At the r2SCAN meta-GGA level, TaCrAlC (P-3m1) (at p = 5 GPa) shows an a-axis lattice constant of 2.956 Å, a lattice constant c of 13.09 Å, a crystallographic density Dx of 9.113 g/cm³, a mean nearest-neighbor separation of 2.201 Å, a shortest Ta–X distance (X in the first shell) of 2.146 Å and a first-shell Ta bond distance (max.) of 2.146 Å.
At the r2SCAN+D3(BJ) level, SnPtS4 (P3m1) shows an a-axis lattice constant of 3.594 Å, a lattice constant c of 11.30 Å, a crystallographic density Dx of 5.806 g/cm³ and a mean nearest-neighbor separation of 2.474 Å.
According to DFT (PBE), Hg2NBr (R3m) (at 2 GPa) has an a-axis lattice constant of 3.898 Å, a lattice constant c of 21.91 Å, a crystallographic density Dx of 8.555 g/cm³ and a mean nearest-neighbor separation of 2.346 Å.
According to PBE+U, K2NiTe2O6 (R-3m) has an a-axis lattice constant of 5.837 Å and a lattice constant c of 19.08 Å.
At the DFT (PBEsol) level, fluorite-type CoSi2 (Fm-3m) shows an a-axis lattice constant of 5.313 Å, a crystallographic density Dx of 5.099 g/cm³, a mean nearest-neighbor separation of 2.300 Å, a shortest Co–X distance (X in the first shell) of 2.300 Å and a first-shell Co bond distance (max.) of 2.300 Å. Experimentally, it has a = 5.35 Å (C1) and a density of 4.95 g/cm³ (cubic).
At the r2SCAN meta-GGA level, MgCdSn2O6 (R3) shows an a-axis lattice constant of 5.394 Å, a lattice constant c of 14.43 Å, a crystallographic density Dx of 6.442 g/cm³, a mean nearest-neighbor separation of 2.068 Å, a shortest O–X distance (X in the first shell) of 2.042 Å and a first-shell O bond distance (max.) of 2.210 Å.
At the DFT (PBEsol) level, Ta2CrV2N5 (P3m1) (uniaxial [0001] strain of -0.5%) shows an a-axis lattice constant of 2.817 Å, a lattice constant c of 13.44 Å, a crystallographic density Dx of 10.53 g/cm³, a mean nearest-neighbor separation of 2.086 Å, a shortest N–X distance (X in the first shell) of 2.047 Å and a first-shell N bond distance (max.) of 2.184 Å.
According to DFT (PBE), BC2P (P2221) (uniaxial [100] strain of -2.4%) has an a-axis lattice constant of 3.959 Å, a lattice parameter b of 4.095 Å, a lattice constant c of 4.055 Å, a crystallographic density Dx of 3.324 g/cm³, a mean nearest-neighbor separation of 1.702 Å and a shortest C–X distance (X in the first shell) of 1.651 Å.
At the DFT (PBEsol) level, ZrNb2MoN4 (P-3m1) (-2% (11-20) biaxial strain) shows an a-axis lattice constant of 2.897 Å, a lattice constant c of 11.36 Å, a crystallographic density Dx of 8.467 g/cm³, a mean nearest-neighbor separation of 2.180 Å, a shortest Zr–X distance (X in the first shell) of 2.270 Å and a first-shell Zr bond distance (max.) of 2.277 Å.
At the r2SCAN meta-GGA level, IrCuAl (C2/m) (at 8 GPa) shows an a-axis lattice constant of 8.600 Å, a lattice parameter b of 4.165 Å, a lattice constant c of 4.966 Å, a crystallographic density Dx of 12.30 g/cm³, a mean nearest-neighbor separation of 2.477 Å and a shortest Ir–X distance (X in the first shell) of 2.479 Å.
At the r2SCAN meta-GGA level, ThTc2Si2 (I4/mmm) shows an a-axis lattice constant of 4.285 Å, a lattice constant c of 9.688 Å, a crystallographic density Dx of 9.036 g/cm³ and a mean nearest-neighbor separation of 2.582 Å.
At the r2SCAN meta-GGA level, WS3 (Pm-3m) (-1.2% biaxial strain in the (111) plane) shows an a-axis lattice constant of 4.652 Å, a crystallographic density Dx of 4.622 g/cm³, a mean nearest-neighbor separation of 2.326 Å, a shortest W–X distance (X in the first shell) of 2.326 Å, a first-shell W bond distance (max.) of 2.326 Å and a strain component in the direction normal to (111) of 1.437 %.
According to DFT (PBEsol), orthorhombic lanthanum scandate (Pnma) (uniaxial [100] strain of +4.5%) has an a-axis lattice constant of 6.023 Å, a lattice parameter b of 7.949 Å, a lattice constant c of 5.558 Å, a crystallographic density Dx of 5.787 g/cm³, a mean nearest-neighbor separation of 2.148 Å and a shortest O–X distance (X in the first shell) of 2.079 Å. In experiments on LaScO3 (Pnma), a = 5.791, b = 8.095, c = 5.68 Å (diffraction, on the paper's own axes). In experiments on unstrained LaScO3 (perovskite, Pnma), the density is 5.786 g/cm³ (from unit-cell volume).
At the DFT (PBEsol) level, VAlO3 (R-3) (-4.5% (0001) biaxial strain) shows an a-axis lattice constant of 4.624 Å, a lattice constant c of 14.12 Å, a crystallographic density Dx of 4.797 g/cm³, a mean nearest-neighbor separation of 1.845 Å, a shortest V–X distance (X in the first shell) of 1.955 Å and a first-shell V bond distance (max.) of 2.010 Å.
According to PBE+D3(BJ), In5Ga3Te3Se5 (Cm) has an a-axis lattice constant of 33.93 Å, a lattice parameter b of 4.048 Å, a lattice constant c of 7.040 Å, a crystallographic density Dx of 5.467 g/cm³, a mean nearest-neighbor separation of 2.615 Å and a β (conventional cell) of 101.3 °.
At the rev-vdW-DF2 level, PtZnO2 (P4/nmm) (-1.5% biaxial strain in the (001) plane) shows an a-axis lattice constant of 3.941 Å, a lattice constant c of 6.261 Å, a crystallographic density Dx of 9.987 g/cm³, a mean nearest-neighbor separation of 2.039 Å, a shortest O–X distance (X in the first shell) of 2.023 Å and a first-shell O bond distance (max.) of 2.088 Å.
At the DFT (PBEsol) level, SnGe4Se5 (Cm) (-1% (001) biaxial strain) shows an a-axis lattice constant of 6.818 Å, a lattice parameter b of 19.73 Å, a lattice constant c of 4.049 Å, a crystallographic density Dx of 5.901 g/cm³, a mean nearest-neighbor separation of 2.668 Å and a shortest Se–X distance (X in the first shell) of 2.651 Å.
According to PBE+D3(BJ), HfSSe (P3m1) (uniaxial [11-20] strain of +2%) has an a-axis lattice constant of 3.668 Å, a lattice constant c of 5.892 Å, a crystallographic density Dx of 6.923 g/cm³, a mean nearest-neighbor separation of 2.579 Å, a shortest Hf–X distance (X in the first shell) of 2.537 Å and a first-shell Hf bond distance (max.) of 2.684 Å.
At the DFT (PBEsol) level, CdZnSi2O6 (R3) shows an a-axis lattice constant of 4.835 Å, a lattice constant c of 14.51 Å, a crystallographic density Dx of 5.596 g/cm³, a mean nearest-neighbor separation of 1.840 Å, a shortest Cd–X distance (X in the first shell) of 2.154 Å and a first-shell Cd bond distance (max.) of 2.420 Å.
At the DFT (PBEsol) level, YHfFe4 (F-43m) shows an a-axis lattice constant of 7.027 Å, a crystallographic density Dx of 9.393 g/cm³ and a mean nearest-neighbor separation of 2.620 Å.
At the DFT (PBEsol) level, PbCaZr2O6 (P4/mmm) shows an a-axis lattice constant of 5.829 Å, a lattice constant c of 4.121 Å, a crystallographic density Dx of 6.235 g/cm³ and a mean nearest-neighbor separation of 2.228 Å.
At the DFT (PBE) level, Zr3Ti2O10 (I4/mmm) (at p = 1.5 GPa) shows an a-axis lattice constant of 3.537 Å, a lattice constant c of 25.03 Å, a crystallographic density Dx of 5.612 g/cm³ and a mean nearest-neighbor separation of 2.154 Å.
At the r2SCAN meta-GGA level, alpha-silver antimony sulfide (C2/c) (uniaxial [001] strain of +0.75%) shows an a-axis lattice constant of 12.76 Å, a lattice parameter b of 4.599 Å, a lattice constant c of 13.36 Å, a crystallographic density Dx of 5.035 g/cm³, a mean nearest-neighbor separation of 2.456 Å and a shortest Ag–X distance (X in the first shell) of 2.390 Å. As measured, AgSbS2 (C2/c) has a = 12.859, c = 13.227 Å (295 K, powder XRD, on the paper's own axes). As measured, unstrained AgSbS2 (miargyrite, C2/c) has a density of 5.29 g/cm³ (calculated from X-ray cell).
At the r2SCAN+D3(BJ) level, SnZnO2 (P4mm) (at 1.5 GPa) shows an a-axis lattice constant of 3.853 Å, a lattice constant c of 12.91 Å, a crystallographic density Dx of 5.616 g/cm³, a mean nearest-neighbor separation of 2.088 Å, a shortest Sn–X distance (X in the first shell) of 2.201 Å and a first-shell Sn bond distance (max.) of 2.240 Å.